DFT results

Compound & Symmetry & System & expt. & Method & Cell volume per atom [A^3/atom] \\
\hline
L12 TiPt3 & Pm-3m & - & volume 14.80 Å³/atom (diffraction) & HSE06 & 14.9 \\
SrCaMg4In2O2 & P4/mmm, No. 123 & SL with (m, n) = (1, 1) & - & PBEsol & 19.3 \\
AgCuIn2 & P-6m2, No. 187 & - & - & HSE12 & 19.5 \\
WIrCo2 & Amm2, No. 38 & - & - & PBEsol & 12.4 \\
Mg2ZrTiO6 & R3, No. 146 & SL with (m, n) = (2, 2) & - & HSE06 & 10.8 \\
Ca2ZrSiO6 & P4/mmm, No. 123 & SL with (m, n) = (2, 2) & - & HSE06 & 11.6 \\
Ti6HfAl & P-3m1 & 2 + 2 superlattice & - & PBEsol & 17.1 \\
Co4NiAg & Amm2, No. 38 & - & - & r²SCAN & 11.9 \\